According to PET-OMat-S (machine-learned potential), LiCo4Au2Cd in Pmmm, orthorhombic (remark: without LO-TO splitting) has a top optical phonon of 430 cm⁻¹.

At the PBEsol level, SrTiO3 in P4mm, tetragonal (in the BaTiO3 lattice) (remark: without LO-TO splitting) shows a top optical phonon of 562 cm⁻¹. In experiments on unstrained SrTiO3 (cubic perovskite, Pm-3m), the highest zone-centre phonon is 544 cm⁻¹ (single crystal, 300 K, infrared ellipsometry).

According to PET-OMat-S (machine-learned potential), Hf4W3 in Imm2, orthorhombic (remark: without LO-TO splitting) has a top optical phonon of 170 cm⁻¹.

At the SevenNet-0 (machine-learned potential) level, Pb2ZrTiO6 in Amm2, orthorhombic (remark: without LO-TO splitting) shows a top optical phonon of 679 cm⁻¹.

According to PET-OMat-S (machine-learned potential), Pb7S4Se3 in R3m, rhombohedral (remark: without LO-TO splitting) has a top optical phonon of 218 cm⁻¹.

At the PBEsol level, ordered Ge0.5Si0.5O2 in F-43m, cubic (at p = 1.5 GPa) (remark: without LO-TO splitting) shows a top optical phonon of 1162 cm⁻¹.

According to PBE, a two-dimensional crystal of GeSe (-1% equibiaxial in-plane strain) (remark: without LO-TO splitting) has a top optical phonon of 228 cm⁻¹.

According to PBE, B4Sb2AsP in P-42m, tetragonal (remark: without LO-TO splitting) has a top optical phonon of 699 cm⁻¹.

At the PET-MAD-S 1.6 (machine-learned potential) level, SnPb2C3 in Imm2 (remark: without LO-TO splitting) shows a top optical phonon of 585 cm⁻¹.

At the r²SCAN level, MnS in Fm-3m, cubic (remark: not the ground state; without LO-TO splitting) shows a top optical phonon of 174 cm⁻¹. When MnS (rock salt, Fm-3m) is measured, the highest zone-centre phonon is 185 cm⁻¹ (infrared reflectance).

According to SevenNet-l3i5 (machine-learned potential), LiHTa2O6 in R3, rhombohedral (remark: without LO-TO splitting) has a top optical phonon of 1198 cm⁻¹.

At the GFN1-xTB (tight binding) level, Ge5Si in Imm2, orthorhombic (+1% (001) biaxial strain) (remark: without LO-TO splitting) shows a top optical phonon of 305 cm⁻¹.

According to PBEsol, HfMo in Pm-3m, cubic (remark: without LO-TO splitting) has a top optical phonon of 179 cm⁻¹.

At the PET-OMAD-S (machine-learned potential) level, ordered GaP0.5As0.5 in R3m, rhombohedral (in the In2PAs lattice) (remark: without LO-TO splitting) shows a top optical phonon of 266 cm⁻¹.

According to RPBE, NaCuSe in P4/nmm (remark: without LO-TO splitting) has a top optical phonon of 175 cm⁻¹.

At the vdW-DF level, Pd3Al in Pm-3m (remark: without LO-TO splitting) shows a top optical phonon of 212 cm⁻¹.

According to PET-OMAD-S (machine-learned potential), C40 MoSi2 (under uniaxial strain of +2.4% in the [1-100] direction) (remark: without LO-TO splitting) has a top optical phonon of 406 cm⁻¹. In experiments on unstrained MoSi2 (I4/mmm), the highest zone-centre phonon is 440 cm⁻¹ (Raman scattering).

At the r²SCAN level, HgZnTe2 in P3m1 (remark: without LO-TO splitting) shows a top optical phonon of 169 cm⁻¹.

At the PBE level, K2PtBr4 in P4/mmm, tetragonal (+2.4% equibiaxial strain in (001), other strain components zero) (remark: without LO-TO splitting) shows a top optical phonon of 218 cm⁻¹. Experimentally, unstrained K2PtBr4 (P4/mmm) has a highest zone-centre phonon of 232 cm⁻¹ (vibrational spectroscopy).

According to PET-MAD-S 1.6 (machine-learned potential), a sheet of TaWS4 (+4.5% biaxial strain in its plane) (remark: without LO-TO splitting) has a top optical phonon of 378 cm⁻¹.

According to LDA, Ti2N2O in Cmc2_1, orthorhombic (remark: without LO-TO splitting) has a top optical phonon of 900 cm⁻¹.

According to MACE-MPA-0 (machine-learned potential), cubic Ag2O in Pn-3m (remark: without LO-TO splitting) has a top optical phonon of 479 cm⁻¹. As measured, it has a highest zone-centre phonon of 540 cm⁻¹ (powder, 300 K, far-infrared absorption).

At the MACE-MPA-0 (machine-learned potential) level, In4P2AsSb in P-4m2, tetragonal (at p = 2 GPa) (remark: without LO-TO splitting) shows a top optical phonon of 310 cm⁻¹.

According to MACE-MPA-0 (machine-learned potential), ScNbO4 in P-4m2, tetragonal (remark: without LO-TO splitting) has a top optical phonon of 612 cm⁻¹.